{"formula": "WTaS2Se2", "sg": "P3m1, No. 156", "xc": "PBE+D3(BJ)", "density of states within about 0.4 eV of the Fermi energy [states/eV per atom]": 0.357}
{"formula": "C14 Al2Zr", "case": "neutral C interstitial, 36 atoms/cell", "xc": "SCAN", "density of states within about 0.4 eV of the Fermi energy [states/eV per atom]": 0.342}
{"formula": "ordered Ge0.75Si0.25", "sg": "C2/m, No. 12", "case": "neutral Si on the Ge site (next to 4 Ge), biaxially strained by +1% in the (11-20) plane, supercell of 32 atoms, silicon-rich", "xc": "MACE-MPA-0 (machine-learned potential)", "defect formation enthalpy ΔHf [eV]": 0.0}
{"formula": "Ru", "sg": "Fm-3m, No. 225", "case": "substitutional Co, 1 out of 27", "xc": "GGA-PBEsol", "density of states within about 0.4 eV of the Fermi energy [states/eV per atom]": 1.099, "total spin moment ms of the cell [μB]": 0.005, "maximum spin magnetic moment on a single atom [μB]": 0.009}
{"formula": "ordered Hf0.5Zr0.5O2", "sg": "I4_1/a, No. 88", "xc": "GGA-PBE", "calculated lowest direct band-gap energy E_dir [eV]": 4.358}
{"formula": "Ge2Si", "sg": "Pm, No. 6", "case": "Ga substituting for Si (site 2 of 4), 1 out of 8", "xc": "DFT-LDA", "calculated HOMO-LUMO energy gap ΔEHL [eV]": 0.000}
{"formula": "ordered Sr0.25Ca0.75O", "sg": "R-3m, No. 166", "case": "(11-20)-oriented surface, 3.4 Å thick", "xc": "GGA-PBE", "calculated lowest direct band-gap energy E_dir [eV]": 2.350}
{"formula": "Hf2S", "sg": "P6_3/mmc, No. 194", "case": "Zr substituting for Hf, doped with 25% zirconium and biaxially strained by -0.8% in the (0001) plane", "xc": "WC", "density of states within about 0.4 eV of the Fermi energy [states/eV per atom]": 0.475}
{"formula": "ordered Cd0.5Zn0.5S", "sg": "R3m, No. 160", "case": "(11-20)-oriented surface, 11.8 Å thick", "xc": "GGA-PBE", "CBM depth below vacuum [eV]": 4.1}
{"formula": "CuLi2O2", "sg": "Immm, No. 71", "case": "F substituting for O, x_F = 25%", "xc": "WC", "total spin moment ms of the cell [μB]": 1, "maximum spin magnetic moment on a single atom [μB]": 0.326}
{"formula": "InKS2", "sg": "I-42d, No. 122", "case": "(110)-oriented surface, 10.1 Å thick", "xc": "GGA-PBEsol", "CBM depth below vacuum [eV]": 3.2}
{"formula": "HfZrCN", "sg": "R3m", "case": "(11-20) surface, 9.7 Å film", "xc": "GGA-PBEsol", "surface formation energy [J m-2]": 3.4}
{"formula": "Mo2W", "sg": "Fmmm, No. 69", "xc": "rev-vdW-DF2", "density of states within about 0.2 eV of the Fermi energy [states/eV per atom]": 0.587, "avg. Fermi velocity vF [10⁵ m/s]": 7.372}
{"formula": "Zn2Cd3MgS6", "sg": "P3m1, No. 156", "case": "In substituting for Zn (site 2 of 2), 1 out of 6", "xc": "GGA-PBE", "a-axis length [angstrom]": 4.087, "c-axis length [angstrom]": 19.98, "⟨d⟩ from the doped site to its 4 NNs [angstrom]": 2.683, "relative change in mean atomic volume [%]": 2.268}
{"formula": "2H-TaS2", "sg": "P63/mmc", "xc": "PBE+D3(BJ)", "heat of formation [eV/atom]": -1.2, "expt.": "formation enthalpy -354 kJ/mol, or -1.223 eV/atom (powder, Kubaschewski's thermochemical tables)"}
{"formula": "Cd2SnO4", "sg": "Pbam", "case": "(010) surface, 14.9 Å film", "xc": "GGA-PBEsol", "surface formation energy [J m-2]": 1.0}